Computed values

Task: estimate the WC result for Sr2TiNbO6 in P4/mmm (+2.4% biaxial strain parallel to (110)).
Answer: volume 13 Å³ per atom

Q: What does rigid-ion Morse (force field) give for layered α-LiAlO2 (+2.4% biaxial strain parallel to (0001))?
A: The volume is 8 Å³ per atom.
Experiment gives unstrained LiAlO2 (P41212) a volume of 10.43 Å³/atom (345 K, diffraction).

Task: estimate the PBEsol result for GeO2 in C2/c.
Answer: volume 16 Å³ per atom
Experiment gives GeO2 (P42/mnm) a volume of 9.23 Å³/atom (diffraction).

Q: What does PBEsol give for InBPAs in Pmm2?
A: The volume is 19 Å³ per atom.

Task: estimate the MACE-MPA-0 (machine-learned potential) result for CdZnSnO4 in Imma.
Answer: volume 13 Å³ per atom

Q: What does PET-MAD-S 1.6 (machine-learned potential) give for Mg7PbSe6Te2 in Amm2 (+2.4% uniaxial strain along [001])?
A: The volume is 30 Å³ per atom.

Q: What does PBEsol give for Al3PAs2 in P3m1?
A: The volume is 22 Å³ per atom.

Task: estimate the r2SCAN result for zinc-blende SiGe.
Answer: volume 21 Å³ per atom

Task: estimate the PBEsol result for zinc-blende ScN.
Answer: volume 14 Å³ per atom
Measurements on ScN (Fm-3m) find a volume of 10.94 Å³/atom (diffraction).

Q: What does MACE-MPA-0 (machine-learned potential) give for Fe2Co4InSi in R-3m?
A: The volume is 12 Å³ per atom.

Q: What does PET-OMat-S (machine-learned potential) give for RePt2Ni in P4/mmm?
A: The volume is 14 Å³ per atom.

Task: estimate the MACE-MPA-0 (machine-learned potential) result for MnFePtNi in Cmmm (at a pressure of 1.5 GPa).
Answer: volume 13 Å³ per atom

Q: What does rev-vdW-DF2 give for SnWS2Se2 in P3m1?
A: The volume is 22 Å³ per atom.

Task: estimate the PBEsol result for CoNi3Si8 in Cmmm.
Answer: volume 13 Å³ per atom

Q: What does PET-MAD-S 1.6 (machine-learned potential) give for SnPb2Ge3 in I-4m2 (+0.75% biaxial strain parallel to (001))?
A: The volume is 31 Å³ per atom.

Q: What does PBEsol give for Na2SiO3 in Cmc21 (-2.4% biaxial strain in the (010) plane)?
A: The volume is 13 Å³ per atom.
Measurements on unstrained Na2SiO3 (Cmc21) find a volume of 12.58 Å³/atom (diffraction).